Calculated properties

In the lab, Cd0.5Zn0.5S0.5Se0.5 (wurtzite, P63mc) shows a band gap of 2.45 eV (film, 300 K, optical transmission). With HSE, we obtain for CdZnSSe (space group Cm, No. 8) (biaxially strained by +0.5% in the (001) plane) a calculated energy band gap of 2.14 eV. In the lab, Ag (Fm-3m) shows a band gap of 0 eV (a metal, no gap). Calculations on face-centered cubic Ag with HSE12s yield a calculated energy band gap of 0.00 eV. With vdW-DF2, we obtain for Zn2SnCdTe4 (space group I-4, No. 82) a calculated energy band gap of 0.35 eV. Calculations on Cu4TiSc3 (space group P4/mmm, No. 123) with HSE yield a calculated energy band gap of 0.00 eV. With HSE, we obtain for CaC4O4 (space group I41/amd, No. 141) a calculated energy band gap of 5.45 eV. With evGW0@PBEsol, we obtain for AgBSiO4 (space group I-4, No. 82) a calculated energy band gap of 5.29 eV. Calculations on Al6CuRh (space group P4/mmm, No. 123) with r²SCAN yield a calculated energy band gap of 0.00 eV. Calculations on BaYAuTe3 (space group Cmcm) with HSEsol yield a calculated energy band gap of 1.14 eV. Calculations on Ru2PtTi (space group P4/mmm, No. 123) with HSE yield a calculated energy band gap of 0.00 eV. In the lab, BiOBr (P4/nmm) shows a band gap of 2.75 eV (indirect). With r²SCAN, we obtain for tetragonal BiOBr a calculated energy band gap of 2.61 eV. Calculations on MoZnS4 (space group P2/c, No. 13) with HSE yield a calculated energy band gap of 0.00 eV. With HLE17, we obtain for M'-TaLuO4 (+2.4% biaxial (100) strain at constant perpendicular cell length) a calculated energy band gap of 4.38 eV. With HSE, we obtain for RbAgSc2S4 (space group P-6m2) (on the lattice of RbKSc2S4) a calculated energy band gap of 2.72 eV. With HSE, we obtain for AgYS2 (space group P-421m, No. 113) a calculated energy band gap of 2.23 eV. Calculations on Zr3Te5Se (space group R3) (on the lattice of Pt3Te5Se) with HSE06+D3(BJ) yield a calculated energy band gap of 0.00 eV. With r2SCAN0, we obtain for Al2GaB2N5 (space group Imm2, No. 44) (under 4 GPa) a calculated energy band gap of 5.10 eV.